Computed values

At the HSE06@PBE level, GaAl3As4(0 1 0) surface (space group Cm, no. 8) (9.9 Å thin film) shows a calculated band-gap energy of 2.10 eV. Experimentally, bulk Ga0.25Al0.75As (alloy, F-43m) has a band gap of 2.0 eV (300 K, indirect, Schottky barrier photoresponse). According to PBE+D3(BJ), a V_In^0 center in InGaS2 (space group P63mc, no. 186) (biaxial ε_∥ = +1.5% on (0001), 32 atoms/cell) has an average nearest-neighbor outward relaxation at the defect site of 0.060 Å and a maximum host-atom displacement of 1.191 Å. At the GGA-PBEsol level, L12 Pd3Fe(1 1 1) surface (8.8 Å thin film) (remark: doubtful) shows a DOS within ~0.2 eV of E_F of 0.921 states/eV per atom and a spin polarization ratio near the Fermi energy of -40.47 %. According to HSE06@PBE, the (10-10) surface of cinnabar HgTe (space group P3121) (6.5 Å film) has an ionization potential (IP) of 5.12 eV. In the lab, HgTe (F-43m) shows an ionisation energy of 5.5 eV (photoelectric threshold). According to GGA-PBEsol, C54-TiSi2(0 1 0) surface (8.3 Å thin film) has a work function of 4.57 eV. As measured, TiSi2 (Fddd) has a work function of 4.53 eV (photoemission in ultrahigh vacuum). According to GGA-PBEsol, the (110) surface of TaTiC2 (space group P4/mmm) (8.8 Å film) has a surface energy σ of 1.75 J/m². According to r²SCAN, CoNi2Si6(1 0 0) surface (space group Immm, no. 71) (7.6 Å thin film) has a surface energy σ of 1.58 J/m². According to LDA, MgZnSnO4 (space group Imma, no. 74) has a ΔE_f of -2.18 eV atom⁻¹. According to r²SCAN, an O_i^0 center in L10 NiFe (space group P4/mmm, no. 123) (32-site supercell) (remark: doubtful) has a total magnetization of the cell of 55.91 Bohr magnetons. At the PBE0@PBE level, rock salt RbCl(0 0 1) surface (space group Fm-3m, no. 225) (16.3 Å thin film) shows an ionization potential (IP) of 7.46 eV. According to GGA-PBE, Ba4Zn3CdO4Se4 (space group Pm) has a ΔE_f of -1.62 eV atom⁻¹. At the GGA-PBE level, B substituting for C in C (space group Fd-3m) (1 in 54) (remark: doubtful) shows a total magnetization of the cell of 0.275 Bohr magnetons and a largest local spin magnetic moment μ_spin of 0.007 Bohr magnetons. According to GGA-PBE, IrCo (space group R-3m, no. 166) (remark: not the ground state) has an average volume per atom of 12.9 Å³ per atom. At the PET-OMAD-S (machine-learned potential) level, PdF2-type MgF2(0 0 1) surface (10.0 Å thin film) shows a surface energy σ of 0.86 J/m². According to r²SCAN, alpha-PbO2-type SnO2 has a lattice constant a of 4.732 Å, a cell length b of 5.744 Å, a length of lattice vector c of 5.238 Å, a D_calc of 7.031 g/cm^3, an average nearest-neighbor distance ⟨d_NN⟩ of 2.035 Å and a smallest interatomic separation of 2.035 Å. In the lab, it shows a = 4.714, b = 5.727, c = 5.214 Å (powder, X-ray diffraction, on the paper's own axes). In the lab, SnO2 (cassiterite, P42/mnm) shows a density of 6.99 g/cm³ (pure material). According to HSE, a Hg_Mg center (site 3 of 3) in Mg5Se2Te3 (space group C2/m, no. 12) (site fraction 1/15) has a calculated largest spacing between adjacent energy levels near the Fermi level of 0.621 eV and a calculated occupied-unoccupied gap of 0.621 eV. According to EAM (force field), dhcp Pd(10-10) surface (7.1 Å thin film) has a surface energy σ of 1.27 J/m². Experiment gives Pd (fcc, Fm-3m) a mean surface energy of 2.1 J/m². At the PBE+D3 level, CaCO (space group I4mm, no. 107) (remark: doubtful: it includes the strain energy of another functional's geometry) shows a ΔE_f of -0.76 eV atom⁻¹. According to GGA-PBEsol, a neutral O vacancy (site 1 of 7) in La2Ti2O7 (space group Cmc21) (44-atom cell) (remark: doubtful) has a total magnetization of the cell of 0.221 Bohr magnetons and a largest local spin magnetic moment μ_spin of 0.040 Bohr magnetons. According to LDA, a P_O center (next to 2 Al) in YAlO3 (space group R3, no. 146) (doped with 16.7% phosphorus) has a total magnetization of the cell of 1 Bohr magnetons and a largest local spin magnetic moment μ_spin of 0.309 Bohr magnetons. According to vdW-DF-cx, a Bi_Nb center in NbCrN (space group P4/nmm, no. 129) (doped with 12.5% bismuth) has a DOS within ~0.4 eV of E_F of 0.441 states/eV per atom. According to HSE06@PBE, a neutral Al vacancy (site 2 of 6) in Al6N5P (space group Cm) (36-atom cell) (remark: doubtful) has a calculated largest spacing between adjacent energy levels near the Fermi level of 1.362 eV. At the PET-MAD-S 1.6 (machine-learned potential) level, WMoGe2Si2 (space group C2/m, no. 12) (remark: without LO-TO splitting) shows a maximum zone-center phonon frequency (no LO-TO splitting) of 372 cm^-1. At the EAM (force field) level, WPb2(0001) surface (space group P6222, no. 180) (10.1 Å thin film) shows a surface energy σ of -0.20 J/m².